How well do first-principles methods describe CsK2Mn3(P2O7)2Cl (P2/c)?

### Volume
| source | value | notes |
|---|---|---|
| experiment | 15.28 Å³/atom | 293 K, diffraction |
| r²SCAN+U | 15.31 Å³/atom | calculated |